First-principles data

compound  symmetry  system  experiment  theory  remark  result
AsIMg2  P3m1  neutral As vacancy defect, supercell size: 36 atoms  -  PBEsol  doubtful  total magnetic moment per cell 0.247 Bohr magnetons; largest atomic spin magnetic moment 0.006 Bohr magnetons
manganese aluminium boride MAB phase  Cmmm  -  volume 9.35 Å³/atom (diffraction)  PET-OMat-S (machine-learned potential)  -  atomic volume 9.0 A^3/atom
AuI  P42/ncm  -  -  HSEsol  -  theoretical minimum direct energy gap 2.410 eV
indium aluminum arsenide (InAl5As6)  P1  neutral Li interstitial, vs. pure elements, 24 atoms/cell  -  LAK  doubtful: it includes the strain energy of another functional's geometry  defect formation energy 1.14 eV